When Sc2GeSiO7 (space group Cm) is calculated with rigid-ion Morse (force field), the VRH shear modulus G is 70.52 GPa, the Hill-averaged Young's modulus is 184.7 GPa, the Poisson's ratio (Voigt–Reuss–Hill average) is 0.310, the longitudinal wave speed cL in a polycrystal is 8.240 km/s, the isotropic aggregate VS is 4.327 km/s and the elastic Debye temperature θD is 627.1 K.

When proustite (Ag₃AsS₃) is calculated with PBE0, the calculated direct gap Eg,dir is 3.035 eV. Experiment gives it a smallest direct gap of 2.17 eV (optical absorption).

We ran GW (G₀W₀@PBE) on Mo₄Se₇Te (space group Pm) (biaxially strained by +1.5% in the (001) plane) and found that its calculated direct gap Eg,dir is 1.240 eV.

When Cd₂ZnTe₃ (space group Imm2) ([001] axis strained uniaxially by +1.5%) is calculated with optB86b-vdW, the average volume per atom is 33 Å3/atom.

We ran PBEsol on GeSiC₂ (space group P3m1) and found that its formation energy is 0.1 eV atom⁻¹.

We ran HSEsol on Ge2As2Te5 (space group P-3m1) and found that its calculated direct gap Eg,dir is 0.658 eV.

When beta-Sn₃N₄ (space group P6₃/m) is calculated with r2SCAN, the formation energy is 0.2 eV atom⁻¹.

When CuAlO₂ (space group P3m1) is calculated with LDA, the calculated band gap is 0.0 eV.

We ran PBEsol on Ruddlesden-Popper Ba₂SnO₄ (biaxially strained by -3% in the (110) plane) and found that its lattice parameter a is 4.142 angstrom, its cell length c is 12.77 angstrom, its mass per unit volume is 6.945 g/cm^3, its average nearest-neighbor distance is 2.175 angstrom, its min. Sn–1NN distance is 2.037 angstrom and its longest Sn bond length in the first coordination shell is 2.071 angstrom. As measured, Ba2SnO4 (I4/mmm) has a density of 6.4 g/cm³ (nanostructure, experimental, nanocrystalline powder, hydrostatic in toluene). As measured, unstrained Ba2SnO4 (K2MgF4 type, I4/mmm) has a = 4.14, c = 13.295 Å.

We ran PBE0@PBE on InAl3As4 (space group Amm2) (-1.5% biaxial strain in the (010) plane, other dimensions held) and found that its calculated band gap is 2.5 eV.

We ran PBEsol on AgAu₆Mg₅ (space group P3m1) and found that its average volume per atom is 18 Å3/atom.

We ran AM05 on CoAl3 (space group Pm-3m) (+3% uniaxial strain along [111]) and found that its density of electronic states g(E) within roughly 0.2 eV on either side of the Fermi level is 0.386 states/eV per atom, its strain energy per atom is 6.175 meV atom⁻¹ and its uniaxial stress (tension positive) is 4.789 GPa.